DFT results

According to PBEsol, a (110)-oriented cubic tantalum surface [Im-3m, #229] (9.4 Å slab) has a calculated band-gap energy of 0.00 eV. Measurements on bulk Ta (Im-3m) find a band gap of 0 eV (a metal, no gap).
According to HSE06@PBE, monoclinic Bi2Sb2S3Te3 [C2/m, #12] has a calculated band-gap energy of 0.47 eV.
At the r2SCAN+rVV10 level, tetragonal AuCuIn4 [I422, #97] shows a calculated band-gap energy of 0.00 eV.
At the PBEsol level, a (110)-oriented chalcopyrite copper aluminum disulfide surface (3.7 Å slab) shows a calculated band-gap energy of 2.58 eV. As measured, bulk CuAlS2 (I-42d) has a band gap of 3.5 eV (optical absorption and thermoreflectance).